Computed values

crystal, symmetry, case, theory, remark, result, experiment
Ag, Im-3m, -, r²SCAN, -, volume per atom 17.5 Å³ per atom, Ag (Fm-3m): volume = 17.06 Å³/atom (diffraction)
PbSi2N4, P2_1/m, -, PET-OMAD-S (machine-learned potential), without LO-TO splitting, highest-frequency Γ mode without LO–TO splitting 994 cm-1, -
K2HgO2, I4/mmm, +1% strain applied along the [110] axis, GW (G₀W₀@PBE), -, computed bandgap energy 4.04 eV, -
Pb2ZrHfO6, R3m, -, GW (G₀W₀@PBE), -, computed bandgap energy 3.52 eV, -
matlockite PbFCl, -, -, SevenNet-l3i5 (machine-learned potential), -, bulk modulus B0 40 GPa, -
4H-SiC, P6_3mc, "biaxial ε∥ = -4.5%, (0001) plane", Vashishta (force field), -, elastic strain energy 68.14 meV/atom; ⟨σ∥⟩ (tension positive) -25.99 GPa, -
CdZrN2, R-3m, -, WC, doubtful, harmonic average of the effective mass of holes over crystal directions 0.607 m_e, -
TaNbN2, P3m1, -, r²SCAN, -, volume per atom 13.1 Å³ per atom, -
NiPtS2, P-3m1, -, MACE-MPA-0 (machine-learned potential), -, minimum optical phonon frequency ω_min at the Γ point (imaginary modes negative) 11.22 cm-1, -
CaSnZn2O4, C2/m, -, SevenNet-l3i5 (machine-learned potential), -, minimum optical phonon frequency ω_min at the Γ point (imaginary modes negative) -175.3 cm-1, -
MgSiO3, R3c, -1.2% biaxial strain in the (0001) plane, MACE-MPA-0 (machine-learned potential), -, volume per atom 8.5 Å³ per atom, unstrained MgSiO3 (Pbca): volume = 10.39 Å³/atom (diffraction)
Sr2HgB2O6, R-3m, -, mBJ, doubtful, harmonic average of the effective mass of holes over crystal directions 1.500 m_e, -
MgZnSe2, P-4m2, "biaxial ε∥ = +1%, (100) plane", HSE06@PBE, -, computed bandgap energy 2.54 eV, -
Zn2SSe, P-4m2, -, GGA-PBE, -, "computed direct gap Eg,dir 1.470 eV", -
AuAg, Pm-3m, -, GGA-PBE, -, formation energy per atom -0.02 eV atom⁻¹, "Ag0.5Au0.5 (alloy, Fm-3m): formation enthalpy = -0.95 kcal/mol (solid solution)"
B2 NiMn, Pm-3m, -3% uniaxial strain along [111], GGA-PBEsol, -, magnetization M 2.14 Bohr magnetons per atom, -
YMnSe3, P6_3/mmc, -, GGA-PBE, -, volume per atom 25.8 Å³ per atom, -
CoZr3Ni2Si3, P3m1, -, LDA, -, computed bandgap energy 0.00 eV, -
Si, C2/m, "biaxial ε∥ = +1.6%, (001) plane", r²SCAN, -, elastic strain energy 5.589 meV/atom; ⟨σ∥⟩ (tension positive) 2.625 GPa, -
Li2NbBiO6, R3, -0.8% strain applied along the [1-100] axis, GGA-PBEsol, -, c lattice constant 14.30 Å; density 5.815 g cm⁻³; mean nearest-neighbour (NN) spacing 2.011 Å; smallest first-neighbour distance of bismuth 2.068 Å; largest Bi–ligand distance in the first coordination shell 2.203 Å; average transverse strain 0.288 %, -
rock-salt TiN, Fm-3m, -1% strain applied along the [001] axis, PET-OMat-S (machine-learned potential), -, elastic strain energy 1.466 meV/atom; uniaxial stress σ (positive in tension) -4.930 GPa, -
chalcopyrite AgInTe2, -, -, AM05, doubtful: the gap is so narrow that the bands may be crossed or inverted, computed bandgap energy 0.02 eV, band gap = 1.0 eV (approximate)
wurtzite BP, P6_3mc, -, GFN1-xTB (tight binding), -, bulk modulus B0 163 GPa, "BP (cubic zinc-blende, F-43m): bulk modulus = 179 GPa (single crystal, 300 K, single-crystal synchrotron XRD in diamond anvil cell)"
Pb2BiTaO6, Fm-3m, -, LDA, doubtful: it includes the strain energy of another functional's geometry, formation energy per atom -1.91 eV atom⁻¹, -
Pb2BiVO6, P4/mmm, -, MACE-MPA-0 (machine-learned potential), not the ground state, volume per atom 14.8 Å³ per atom, Pb2BiVO6 (Pc): volume = 16.36 Å³/atom (diffraction)
GeHfO4, F-43m, -, revPBE, -, formation energy per atom -2.26 eV atom⁻¹, -
GeCo, Pm-3m, FM, LDA, doubtful, "near-Fermi-level density of states (DOS, window half-width ≈ 0.4 eV) 0.651 states/eV per atom; spin polarization near the Fermi level -26.53 %", -
ReSTe, P-6m2, at 6 gigapascals, PBE+D3(BJ), -, volume per atom 18.3 Å³ per atom, ReSTe (F-43m) at ambient pressure: volume = 21.19 Å³/atom (diffraction)
Ni4SnSi3, R3, -, GGA-PBE, -, computed bandgap energy 0.00 eV, -
ScN, P6_3mc, with the lattice vectors of GaN, r²SCAN, -, "minimum optical phonon frequency ω_min at the Γ point (imaginary modes negative) 123.0 cm-1; relative permittivity εr (electronic contribution, averaged over directions) 6.282; long-wavelength refractive index n∞ averaged over polarisation directions 2.506; Δn (ne − no) 0.044", "ScN (Fm-3m): electronic permittivity = 8.3 (film, spectroscopic ellipsometry); unstrained ScN (Fm-3m): refractive index = 2.46"
AgCuAl2, P-6m2, "biaxially strained by -1.5% in the (0001) plane, cell otherwise fixed", GGA-PBEsol, doubtful, elastic strain energy 5.615 meV/atom, -
In2GaAlO6, Cm, -, LDA, doubtful, harmonic average of the effective mass of holes over crystal directions 2.012 m_e, -